Computed values

Crystal; Symmetry; System; Functional; Remark; Result; experiment
WVN₂; P3̄m1, #164; -; DFT-LDA; -; calculated band gap 0.0 eV; -
Cu₄PtNi₂Al; R3̄m, #166; at 12 GPa; EAM (force field); -; cell volume per atom 11 Å³/atom; -
GaB₂N₂P; Amm2, #38; -; rVV10; -; heat of formation -0.3 eV/atom; -
Pb2TiSnO6; Pmm2; on the lattice of Pb2ZrSnO6; DFT (PBEsol); -; "average nearest-neighbour interatomic distance 2.065 Å; Ti-site bond length averaged over the 6 nearest neighbours 2.043 Å"; -
HfTaSi₂O₈; C2/m, #12; -; PBE+D3(BJ); doubtful; unit cell dimension a 14.68 Å; -
Cs₂CdPbBr₆; P4/mmm, #123; +3% biaxial strain in the (100) plane; DFT (r2SCAN); -; calculated band gap 1.2 eV; -
Sr₂HfSnO₆; C2/m, #12; -; AM05; -; effective mass of electrons 0.39 m_0; -
MgCd₂ZnO₄; Cm, #8; at 20 GPa; DFT (PBEsol); -; calculated min. direct gap 0.551 eV; -
SrSnO3; P4/mbm; -; DFT (PBEsol); -; cell volume per atom 13 Å³/atom; SrSnO3 (Pnma): volume = 13.07 Å³/atom (diffraction)
In3Sb; Pmm2; -; MACE-MPA-0 (machine-learned potential); -; cell volume per atom 28 Å³/atom; -
defect chalcopyrite mercury selenogallate; I4̄, #82; +1.5% uniaxial strain along [001]; CHGNet 0.3.0+D3(BJ) (machine-learned potential); -; "ΔE vs. the undeformed cell 0.372 meV per atom; uniaxial stress (tension positive) 0.322 GPa"; -
wurtzite gallium mononitride; P6₃mc, #186; -; PBE0; -; calculated band gap 3.8 eV; band gap = 3.45 eV (hexagonal)
LaYPt₄Ga₄; P4mm, #99; at 4 GPa; DFT (r2SCAN); doubtful; electronic DOS g(EF) 0.551 states/eV per atom; -
Cd₃S₂Se; P3m1, #156; +2% uniaxial strain along [0001]; DFT (PBEsol); -; "ΔE vs. the undeformed cell 2.012 meV per atom; uniaxial stress (tension positive) 1.357 GPa"; -
NiO (nickelous oxide); F4̄3m, #216; -; DFT-LDA; -; "density ρ 6.106 g/cm3; average nearest-neighbour interatomic distance 1.876 Å; unit cell dimension a 4.331 Å; Ni-site bond length averaged over the 4 nearest neighbours 1.876 Å"; NiO (Fm-3m): density = 6.8 g/cm³ (crystallised)
Ge3Si5; Pm; -; DFT (r2SCAN); -; calculated band gap 0.8 eV; -